Simulation summary

Compound, Symmetry, System, Functional, Calculated band gap [eV], lab value
β-magnesium molybdate, -, -, hybrid DFT (HSE06), 5.39, "band gap 4.97 eV (single crystal, optical absorption edge)"
fersmite (calcium metaniobate), -, on the r2SCAN structure, G₀W₀@r2SCAN, 5.79, -
vacancy-ordered double perovskite cesium tellurium bromide, -, on the r2SCAN+rVV10 structure, G₀W₀@r2SCAN, 3.37, "optical gap 1.9 eV (powder, absorption edge)"
Hg3S4Tl2, "C2/c, no. 15", -, HSE06+D3, 2.19, optical gap 2.05 eV (at an unstated temperature)
barium nickel tungstate, "Fm-3m, no. 225", -, hybrid DFT (HSE06), 4.64, "band gap 3.2 eV (powder, UV-visible diffuse reflectance)"
RbClO3, R3m, -, PBE0, 7.97, -
cadmium antimonide, "Pbca, no. 61", on the r2SCAN+rVV10 structure, CAM-B3LYP, 2.65, band gap 0.46 eV (298 K)
B3Ba6S12Sb, "P2_1/c, no. 14", on the r2SCAN+rVV10 structure, LC-ωPBE, 8.09, -
Ag2BaS4Sn, "I222, no. 23", -, HSEsol, 1.25, "band gap 1.77 eV (powder, UV-Vis-NIR diffuse reflectance)"
barium copper sulfur fluoride, "P4/nmm, no. 129", -, r2SCAN+rVV10, 1.83, "band gap 3.2 eV (P4/nmm, 298 K, bulk, undoped)"
Bi2O6Sr, "P-31m, no. 162", -, BEEF-vdW, 1.12, optical gap 2.0 eV (diffuse reflectance)
YbB6, Pm-3m, -, B3LYP, 0.42, "band gap 0.3 eV (approximate, between B 2p valence and Yb 5d conduction states)"